## potassium titanium tantalum oxide K3Ti2TaO8 (P-3m1)
HSE06 hybrid DFT results
computed direct gap Eg^dir: 4.75 eV
computed Eg (with SOC): 4.48 eV
computed lowest direct bandgap including spin-orbit interaction: 4.67 eV

## Ba-Ag-Zn-Ga compound Ba2Ag4ZnGa3 (P-4m2)
r2SCAN meta-GGA results
ħω_p: 4.13 eV
rms band velocity at the Fermi level: 4.67 ×10⁵ m/s
ρ0 × λ: 15.6 ×10⁻¹⁶ Ω m²
minimum unscreened plasma frequency: 3.74 eV
maximum plasma frequency: 4.31 eV
electrical resistivity times electron mean free path (ρ·λ) for transport along the best axis: 13.6 ×10⁻¹⁶ Ω m²

## Ca-Mg-Zn compound CaMg2Zn10 (Fmmm)
r2SCAN meta-GGA results
ρ × λ (worst axis): 15.0 ×10⁻¹⁶ Ω m²

## scandium silicide ScSi2 (C2/m)
r2SCAN meta-GGA results
average volume per atom: 17.4 Å³ per atom
measured: ScSi2 (P6/mmm): volume 14.97 Å³/atom (diffraction)